Compound, Space group, measured, Method, Volume [Å³ per atom]
K3Fe2H9 (potassium iron hydride), "P6_3/mmc, hexagonal", -, r2SCAN, 13
Mg3Pd7Si4, C2/m, -, r2SCAN, 16
HfNb3Ga2C2 (hafnium niobium gallium carbide), "P3m1, trigonal", -, r2SCAN, 15
Sr2AgZn3 intermetallic, "Cm, monoclinic", -, r2SCAN, 24
TiTa2Te6, C2/m, -, r²SCAN+rVV10, 28
Ca2Ni2Si (calcium nickel silicide), "Fdd2, orthorhombic", -, r2SCAN, 19
Ba2PbPuO6 (barium lead plutonium oxide), "Fm-3m, cubic", -, r²SCAN+U, 16
CuScSnS3 (copper scandium tin sulfide), "Pnma, orthorhombic", -, r2SCAN, 21
Li3WF7 (lithium tungsten fluoride), "R3m, rhombohedral", -, r²SCAN+U, 12
C8H7N3O3S, P-1, "volume 11.04 Å³/atom (293 K, diffraction)", r²SCAN+rVV10, 10
Tl2NiPu3O12 (thallium nickel plutonium oxide), "P-1, triclinic", -, r²SCAN+U, 17
Ba2Pd4InAs3 (barium palladium indium arsenide), "P-4m2, tetragonal", -, r2SCAN, 22
C16H13ClOS, "Cc, monoclinic", -, r²SCAN+rVV10, 10
Y5Ir2Bi intermetallic, "I4/mcm, tetragonal", -, r2SCAN, 26
TiRhPdGe (titanium rhodium palladium germanide), "I-4m2, tetragonal", -, r2SCAN, 14
MgHf4N5 (magnesium hafnium nitride), "I4/m, tetragonal", -, r2SCAN, 11
HgCl2·H2O, "Cmc2_1, orthorhombic", -, r²SCAN+rVV10, 18
ZrOs2 intermetallic, "P6_3/mmc, hexagonal", volume 16.57 Å³/atom (diffraction), r2SCAN, 17
SrPd4Bi2 intermetallic, "P4_2/mnm, tetragonal", -, r2SCAN, 21
Hf2Zr2Ti3 intermetallic, "C2/m, monoclinic", -, r2SCAN, 20
Ti5Pd9P7 (titanium palladium phosphide), "Amm2, orthorhombic", -, r2SCAN, 14
SrScPt2In, I-4m2, -, r2SCAN, 23
Y3Co2 intermetallic, "Cmmm, orthorhombic", Y3Co2 (Pnnm): volume 22.86 Å³/atom (diffraction), r2SCAN, 23
SrInP (strontium indium phosphide), "Pnma, orthorhombic", -, r²SCAN+rVV10, 27
Mg2CuAu intermetallic, "Fm-3m, cubic", -, r2SCAN, 16
C8H16Ba2O14, "P-1, triclinic", "volume 9.93 Å³/atom (100 K, diffraction)", r²SCAN+rVV10, 10
Y12Ni6Pd, Im-3, -, r2SCAN, 24
KCuTiSeS2, "P2_1/m, monoclinic", -, r2SCAN, 21
BaLaAs2S6, "P2_1/c, monoclinic", -, r²SCAN+rVV10, 25
PdPt6Ag intermetallic, "Amm2, orthorhombic", -, r2SCAN, 15
BaAl2Br8 (barium aluminum bromide), "P2/c, monoclinic", -, r²SCAN+rVV10, 35
Tl2CuGeCl6, "Fm-3m, cubic", -, r2SCAN, 24